{"formula": "TiZrHf2O8", "sg": "No. 111", "case": "O-site N (4-fold site), 1 in 16", "xc": "PBEsol", "calculated widest gap near the Fermi level [eV]": 2.809, "calculated gap between filled and empty levels [eV]": 0.000}
{"formula": "W2S3Se", "sg": "No. 156", "case": "S-site P (site 1 of 3), 8.33% P", "xc": "r²SCAN", "calculated widest gap near the Fermi level [eV]": 0.519, "calculated gap between filled and empty levels [eV]": 0.000}
{"formula": "SnHfO4", "sg": "No. 65", "case": "neutral O monovacancy (next to 2 Hf and 1 Sn), 24-atom cell", "xc": "PBE0@PBE", "calculated widest gap near the Fermi level [eV]": 3.992, "calculated gap between filled and empty levels [eV]": 3.992}
{"formula": "AlGa2InO6", "sg": "No. 146", "xc": "HSE06@PBE", "calculated widest gap near the Fermi level [eV]": 4.321, "calculated gap between filled and empty levels [eV]": 4.321}
{"formula": "CdMg3S4", "sg": "No. 160", "case": "under -1.5% of biaxial strain in the (111) plane", "xc": "HSE06@PBE", "calculated widest gap near the Fermi level [eV]": 3.742, "calculated gap between filled and empty levels [eV]": 3.742}
{"formula": "NiO (nickel monoxide)", "sg": "No. 166", "xc": "PBE+U", "calculated widest gap near the Fermi level [eV]": 3.406, "calculated gap between filled and empty levels [eV]": 3.406, "experimental value": "band gap = 4.0 eV (powder, O K-edge x-ray emission and absorption)"}
{"formula": "AlInSc2N4", "sg": "No. 25", "case": "neutral In monovacancy, 32-atom cell", "xc": "HSE03", "calculated widest gap near the Fermi level [eV]": 1.216, "calculated gap between filled and empty levels [eV]": 0.000, "net spin moment of the cell [μB]": 2.999, "largest spin moment on one atom [μB]": 0.350}
{"formula": "spinel Rh2MgO4", "case": "Mg-site Au, 1 in 8", "xc": "B3LYP", "calculated widest gap near the Fermi level [eV]": 1.587, "largest spin moment on one atom [μB]": 0.190}
{"formula": "Rb2Mg2SbBi", "sg": "No. 99", "case": "neutral Bi monovacancy, 24-atom cell", "xc": "PBE", "calculated widest gap near the Fermi level [eV]": 0.466, "calculated gap between filled and empty levels [eV]": 0.000}
{"formula": "Ta2O5 (tantalum(V) oxide)", "sg": "No. 65", "case": "Ta-site Ge, under +0.8% of biaxial strain in the (001) plane, 1 in 12", "xc": "optB88-vdW", "calculated widest gap near the Fermi level [eV]": 2.380, "calculated gap between filled and empty levels [eV]": 0.000, "experimental value": "undoped Ta2O5 (phase not stated): band gap = 3.9 eV"}
{"formula": "AlGa3Zn2O8", "sg": "No. 166", "xc": "HSE06@PBE", "calculated widest gap near the Fermi level [eV]": 4.632, "calculated gap between filled and empty levels [eV]": 4.632}
{"formula": "Rb3CuO2", "sg": "P21/c", "case": "neutral O vacancy (7-fold site), 24-atom cell", "xc": "HSE06", "calculated widest gap near the Fermi level [eV]": 1.819, "calculated gap between filled and empty levels [eV]": 1.819}
{"formula": "Ti2ZrPb3O9", "sg": "No. 6", "case": "Ti-site Nb (5-fold site), 1 in 4", "xc": "HSE06", "calculated widest gap near the Fermi level [eV]": 3.125, "calculated gap between filled and empty levels [eV]": 0.000}
{"formula": "rock-salt CdS", "sg": "Fm-3m", "case": "neutral S interstitial, 32-atom cell", "xc": "r²SCAN", "calculated widest gap near the Fermi level [eV]": 0.657, "calculated gap between filled and empty levels [eV]": 0.657, "experimental value": "undoped CdS (P63mc): band gap = 2.5 eV (298 K)"}
{"formula": "Li2CdZnP2", "sg": "R3m", "xc": "PBEsol", "calculated widest gap near the Fermi level [eV]": 0.778, "calculated gap between filled and empty levels [eV]": 0.778}
{"formula": "NbTaLi2O6", "sg": "No. 146", "case": "neutral antisite Nb on the Li sublattice (site 2 of 2), 40-atom cell", "xc": "PBEsol", "remark": "doubtful: the moment doesn't fit the electron count, so bands are partly filled on this k-mesh", "calculated widest gap near the Fermi level [eV]": 2.542, "calculated gap between filled and empty levels [eV]": 0.000}
{"formula": "2H delafossite silver cobaltite", "case": "neutral O monovacancy, 32-atom cell", "xc": "r²SCAN+rVV10", "calculated widest gap near the Fermi level [eV]": 1.064, "calculated gap between filled and empty levels [eV]": 1.064}
{"formula": "ZnMg5O6", "sg": "No. 157", "xc": "PBEsol", "calculated widest gap near the Fermi level [eV]": 2.920, "calculated gap between filled and empty levels [eV]": 2.920}
{"formula": "InGa3Se3S", "sg": "P3m1", "case": "Al substituting for In, 1 in 4", "xc": "HSE06@PBE", "calculated widest gap near the Fermi level [eV]": 1.490, "calculated gap between filled and empty levels [eV]": 1.490}
{"formula": "AlNaSi2O6 jadeite", "case": "neutral Al monovacancy, 40-atom cell", "xc": "MS2", "calculated widest gap near the Fermi level [eV]": 5.024, "calculated gap between filled and empty levels [eV]": 0.000}
{"formula": "Zn2SeS", "sg": "No. 115", "case": "S-site P, 1 in 8", "xc": "r²SCAN", "calculated widest gap near the Fermi level [eV]": 2.031, "calculated gap between filled and empty levels [eV]": 0.000}
{"formula": "MoS2 (molybdenum(IV) sulfide)", "case": "neutral Mo monovacancy in a sheet, under +1.2% of biaxial strain in its plane, 36-atom cell", "xc": "HSE06", "remark": "doubtful", "calculated widest gap near the Fermi level [eV]": 0.666, "calculated gap between filled and empty levels [eV]": 0.666}
{"formula": "Pb2ZrTiO6 (lead zirconate titanate 50/50)", "sg": "No. 99", "case": "O-site N (next to 1 Ti), 16.7% N", "xc": "r²SCAN", "calculated widest gap near the Fermi level [eV]": 1.411, "calculated gap between filled and empty levels [eV]": 0.000}
{"formula": "AlGaPSb", "sg": "No. 160", "xc": "mBJ", "calculated widest gap near the Fermi level [eV]": 0.988, "calculated gap between filled and empty levels [eV]": 0.988}